formula	symmetry	case	method	remark	result	observed
Ba-Pd-Ag compound BaPdAg2	R-3m	(11-20) facet, 9.3 Å film	HSEsol	-	theoretical band gap 0.00 eV	-
CdBe2Se3 (cadmium beryllium selenide)	Cc	-	DSH	-	theoretical band gap 3.74 eV	-
PrCo2B2 (praseodymium cobalt boride)	I4/mmm	-	DFT-HSE06	-	net magnetic moment 0.37 μB/atom	saturation moment per atom 0.6 μB
FeCo2Ni	R3m	(11-20) surface, 4.9 Å film	BLYP	-	net magnetic moment 1.71 μB/atom	-
Sr-Au-Bi compound SrAuBi	P-6m2	(11-20) facet, 14.3 Å film	DFT-PBEsol	-	surface energy 0.65 J/m2	-
Au-Cu compound Au13Cu3	Amm2	neutral Vac_Cu defect (next to 10 Au and 2 Cu), 32-atom cell, Cu-rich	vdW-DF3-opt2	doubtful: it includes the strain energy of another functional's geometry	formation energy 0.63 eV	-
Ta-Ag-Al compound Ta2AgAl3	P63/mmc	(10-10) facet, 9.0 Å film	DFT-HSE06	-	theoretical band gap 0.00 eV	-
A15 trimolybdenum silicide	-	-	AM05	-	volume 14.3 Å³/atom	volume 14.64 Å³/atom (diffraction)
Mg-La-Ir compound Mg4LaIr2	P42/mnm	(1 0 0) facet, 4.2 Å film	vdW-DF-C09	-	theoretical band gap 0.00 eV	-
AgCd2TlS4	I-42m	Cl substituting for S, 1 in 16	r2SCAN+D3(BJ)	-	substitution energy -0.16 eV	-
Rh-Co-Ni-Al compound RhCo2Ni2Al5	P4/mmm	(1 0 1) facet, 5.6 Å film	PBEsol+SOC	-	net magnetic moment 0.15 μB/atom	-
ZnP2	Pna21	(010) surface, 5.1 Å film	DFT-r2SCAN	-	mean distance to the nearest neighbour 2.213 Å; distance between the film's outermost nuclei 3.792 Å; shortest distance between two atoms 2.070 Å	-
AsP3Se6	Cm	-	HSE06+D3	doubtful: the cell and its end members may not have kept one structure	energy of mixing from P2Se3 and As2Se3 in the C2/m structure 6.817 meV/atom	-
ScSn3	P63/mmc	-	DFT-r2SCAN	-	density 6.765 g/cm³; mean distance to the nearest neighbour 3.123 Å; lattice constant a 6.294 Å; lattice constant c 5.739 Å; mean distance from Sn to its 12 nearest neighbours 3.273 Å	-
NaBa4B3N6	Im-3m	neutral N interstitial, 28-atom cell	DFT-r2SCAN	-	theoretical widest gap near the Fermi level 1.103 eV; theoretical gap between filled and empty levels 1.098 eV	-
La2Y4Sn3O2 (lanthanum yttrium tin oxide)	I4/mmm	-	DFT-HSE06	-	theoretical band gap 0.00 eV	-
Hf-Nb-Pd compound HfNbPd	P4/nmm	(1 0 0) facet, 5.1 Å film	DFT (LDA)	doubtful: it includes the strain energy of another functional's geometry	surface energy 2.57 J/m2	-
V-Co-Al compound VCo4Al5	P4/mmm	(1 1 0) facet, 5.9 Å film	DFT-r2SCAN	doubtful	theoretical band gap 0.00 eV	-
Sr-Cu-Al compound Sr3Cu9Al2	C2/m	Ni_Cu defect (4-fold site), 1 in 18	DFT-PBEsol	-	density of states within about 0.4 eV of the Fermi level 0.444 states/eV per atom	-
K2Se5 (dipotassium pentaselenide)	C2/m	(1 1 0) facet, 12.3 Å film	DFT (LDA)	-	ionization energy 3.67 eV	-
Lu3Al5O12 (lutetium aluminium garnet)	Ia-3d	Ti_Lu defect, 1 in 12	EV93	-	theoretical gap between filled and empty levels 0.666 eV	-
UFeAs2 (uranium iron arsenide)	P4/nmm	Co_Fe defect, 12.5% Co	DFT-r2SCAN	doubtful	density of states within about 0.4 eV of the Fermi level 0.567 states/eV per atom; spin polarisation near the Fermi level -49.54 %; net spin moment of the cell 2.62 μB; largest spin moment on one atom 2.386 μB	-
LiHfPtAl	F-43m	Zn substituting for Al, 1 in 8	DFT-PBEsol	-	lattice constant a 6.263 Å; mean distance from the doped site to its 8 nearest neighbours 2.714 Å; change in volume per atom -0.031 %	-
Bi2Sb2Se3Te3	-	neutral Sb_Te defect (6-fold site) in a sheet, 20-atom cell	DFT-HSE06	-	ionization energy 5.44 eV	-
Hf-Rh-Zn compound Hf2RhZn	P4/mmm	(1 1 0) facet, 11.6 Å film	DFT-PBEsol	-	work function 4.22 eV	-
V-Ir-Ni compound V6IrNi	Pm-3	Mn_Ir defect, 1 in 4	DFT-PBEsol	-	density of states within about 0.4 eV of the Fermi level 0.976 states/eV per atom	-
TiAl2	I41/amd	W substituting for Ti, 1 in 8	rev-vdW-DF2	-	density of states within about 0.4 eV of the Fermi level 0.495 states/eV per atom	-
(1 0 0)-oriented MnBiS2Br surface	C2/m	18.7 Å film	DFT (LDA)	not the ground state	net magnetic moment 1.00 μB/atom	-
FePd2O6 (iron palladium oxide)	-	2D form	DFT-PBEsol	doubtful	work function 6.81 eV	-
Li2O (dilithium oxide)	P42/mnm	P_O defect, 1 in 8	SCAN	doubtful: it includes the strain energy of another functional's geometry	substitution energy 6.38 eV	-
LiCu2AgCl4 (lithium copper silver chloride)	I-4	-	SOGGA	-	formation energy -0.72 eV/atom	-
Mo-Pd-Pt compound Mo4Pd5Pt3	C2	-	DFT-PBEsol	-	density of states within about 0.4 eV of the Fermi level 0.636 states/eV per atom; energy of mixing from MoPt2 and MoPd2 in the Immm structure -15.07 meV/atom	-